PET-OMat-S (machine-learned potential) gives In6AlP3Sb4 (No. 160) an elastic constant C44 of 19.03 GPa, a Poisson's ratio (Hill average) of 0.286, a Vickers hardness (empirical estimate) of 3.327 GPa, a longitudinal speed of sound in a polycrystal of 3.864 km/s, a transverse speed of sound in a polycrystal of 2.114 km/s and an elastic Debye temperature of 223.0 K.

PET-OMAD-S+D3(BJ) (machine-learned potential) predicts that MgCd2S3 (No. 186) has an elastic constant C44 of 13.60 GPa, a Poisson's ratio (Hill average) of 0.388, a longitudinal speed of sound in a polycrystal of 4.508 km/s, a transverse speed of sound in a polycrystal of 1.927 km/s and an elastic Debye temperature of 227.0 K.

Stillinger-Weber (force field) predicts that Cd5HgS2Se4 (No. 156) has an elastic constant C44 of 28.69 GPa, a Poisson's ratio (Hill average) of 0.262, a longitudinal speed of sound in a polycrystal of 4.069 km/s, a transverse speed of sound in a polycrystal of 2.311 km/s and an elastic Debye temperature of 255.7 K.

PET-OMat-S (machine-learned potential) gives In5Bi (No. 166) (remark: doubtful: it relaxed to a cell whose proportions differ from the given one's by over 8%) an elastic constant C44 of 1.15 GPa.

SevenNet-0 (machine-learned potential) gives Al3P2As (No. 156) an elastic constant C44 of 30.77 GPa, a Poisson's ratio (Hill average) of 0.316, a Vickers hardness (empirical estimate) of 5.289 GPa, a longitudinal speed of sound in a polycrystal of 6.832 km/s, a transverse speed of sound in a polycrystal of 3.546 km/s and an elastic Debye temperature of 424.0 K.

SevenNet-0 (machine-learned potential) predicts that ordered Si0.5Ge0.5 (No. 156) has an elastic constant C44 of 28.55 GPa.

DFT (PBE) predicts that bcc Mo has an elastic constant C44 of 99.54 GPa, a Poisson's ratio (Hill average) of 0.304, a longitudinal speed of sound in a polycrystal of 6.430 km/s, a transverse speed of sound in a polycrystal of 3.411 km/s and an elastic Debye temperature of 452.2 K. In experiments on Mo (Im-3m), the C44 is 110 GPa (bcc), the Poisson's ratio is 0.3 (bcc, polycrystal, from sound speeds), the longitudinal speed of sound is 6.29 km/s (293 K), the transverse speed of sound is 3505 m/s (293 K) and the Debye temperature is 379 K (calorimetric).

PET-MAD-S 1.6 (machine-learned potential) predicts that Al2NP (No. 156) has an elastic constant C44 of 61.67 GPa, a Poisson's ratio (Hill average) of 0.268, a Vickers hardness (empirical estimate) of 10.15 GPa, a longitudinal speed of sound in a polycrystal of 8.772 km/s, a transverse speed of sound in a polycrystal of 4.939 km/s and an elastic Debye temperature of 664.9 K.

PET-OMat-S (machine-learned potential) gives Hf6AlSiC4 (P-6m2) an elastic constant C44 of 116.7 GPa.

DFT (PBEsol) gives rock salt ZrN (No. 225) an elastic constant C44 of 120.4 GPa. In experiments on ZrN (Fm-3m), the C44 is 138 GPa (rock salt).

SevenNet-l3i5 (machine-learned potential) predicts that NbTaCSi (No. 160) has an elastic constant C44 of 113.7 GPa, a Poisson's ratio (Hill average) of 0.303, a longitudinal speed of sound in a polycrystal of 5.568 km/s, a transverse speed of sound in a polycrystal of 2.962 km/s and an elastic Debye temperature of 408.0 K.

rigid-ion Morse (force field) gives Ba2SrO3 (No. 164) an elastic constant C44 of 49.23 GPa.

GFN1-xTB (tight binding) gives ordered GaP0.5As0.5 (No. 115) (on the lattice of Al2PAs) an elastic constant C44 of 48.29 GPa, a Poisson's ratio (Hill average) of 0.322, a longitudinal speed of sound in a polycrystal of 5.463 km/s, a transverse speed of sound in a polycrystal of 2.797 km/s and an elastic Debye temperature of 335.5 K.

MACE-MPA-0 (machine-learned potential) gives BiRuO3 (No. 160) an elastic constant C44 of 45.19 GPa, a Poisson's ratio (Hill average) of 0.338, a longitudinal speed of sound in a polycrystal of 4.444 km/s, a transverse speed of sound in a polycrystal of 2.200 km/s and an elastic Debye temperature of 308.9 K.

r2SCAN meta-GGA gives Au (Fm-3m) an elastic constant C44 of 27.30 GPa. When it is measured, the C44 is 42.4 GPa (single crystal, 300 K).

DFT (PBE) predicts that Hg2SeTe (P3m1) (remark: doubtful) has an elastic constant C44 of 10.61 GPa, a Poisson's ratio (Hill average) of 0.358, a longitudinal speed of sound in a polycrystal of 2.659 km/s, a transverse speed of sound in a polycrystal of 1.250 km/s and an elastic Debye temperature of 129.5 K.

r2SCAN meta-GGA gives B1 HfN an elastic constant C44 of 127.3 GPa, a Poisson's ratio (Hill average) of 0.259, a longitudinal speed of sound in a polycrystal of 6.090 km/s, a transverse speed of sound in a polycrystal of 3.475 km/s and an elastic Debye temperature of 509.8 K. Experimentally, it has a C44 of 150 GPa (295 K, neutron scattering), a Poisson's ratio of 0.25 (cubic) and a Debye temperature of 291 K (NaCl type, 298 K, diffraction, X-ray Debye-Waller factors).

PET-OMat-S (machine-learned potential) predicts that NbSiC2 (P3m1) has an elastic constant C44 of 25.35 GPa.

MACE-MPA-0 (machine-learned potential) gives PbCdSeTe (No. 160) an elastic constant C44 of 15.56 GPa, a Poisson's ratio (Hill average) of 0.326, a longitudinal speed of sound in a polycrystal of 2.785 km/s, a transverse speed of sound in a polycrystal of 1.417 km/s and an elastic Debye temperature of 153.2 K.

MACE-MPA-0 (machine-learned potential) predicts that BaAl2TiO6 (No. 123) has an elastic constant C44 of 64.63 GPa, a Poisson's ratio (Hill average) of 0.295, a longitudinal speed of sound in a polycrystal of 7.311 km/s, a transverse speed of sound in a polycrystal of 3.940 km/s and an elastic Debye temperature of 595.1 K.

PET-OMat-S (machine-learned potential) predicts that TiTaMo2 (No. 123) has an elastic constant C44 of 7.65 GPa, a Poisson's ratio (Hill average) of 0.446, a longitudinal speed of sound in a polycrystal of 4.496 km/s, a transverse speed of sound in a polycrystal of 1.402 km/s and an elastic Debye temperature of 187.2 K.

PET-OMat-S (machine-learned potential) predicts that Al2PBi (R3m) (on the lattice of Al2PSb) has an elastic constant C44 of 23.18 GPa.

PBE+U gives Mg3Cd (Pm-3m) (on the lattice of Mg3Tm) an elastic constant C44 of 6.80 GPa, a Poisson's ratio (Hill average) of 0.288, a longitudinal speed of sound in a polycrystal of 2.872 km/s, a transverse speed of sound in a polycrystal of 1.568 km/s and an elastic Debye temperature of 173.7 K. Experiment gives unstrained Mg3Cd (P63/mmc) a Debye temperature of 290 K.

PET-OMat-S (machine-learned potential) predicts that MnFe2PtNi8 (No. 99) has an elastic constant C44 of 133.6 GPa, a Poisson's ratio (Hill average) of 0.200, a longitudinal speed of sound in a polycrystal of 5.026 km/s, a transverse speed of sound in a polycrystal of 3.076 km/s and an elastic Debye temperature of 447.5 K.